Task: estimate the r²SCAN result for CdO (R3m) (-1% uniaxial strain along [0001]) (remark: without LO-TO splitting).
Answer: top zone-centre optical mode 456 cm-1
In experiments on unstrained CdO (rocksalt, Fm-3m), the highest zone-centre phonon is 262 cm⁻¹ (infrared measurements).

Q: What does r²SCAN give for CuGeAsS (R3m) (remark: without LO-TO splitting)?
A: The top zone-centre optical mode is 379 cm-1.